First-principles data

formula; symmetry; theory; incompressibility [GPa]; experiment
Eu2(SO4)F2; C2/c; r2SCAN+rVV10; 80; -
PbBiO2I; P4/mmm; r2SCAN+rVV10; 53; PbBiO2I (tetragonal Sillen X, I4/mmm): bulk modulus 43 GPa (powder, 300 K, high-pressure synchrotron XRD)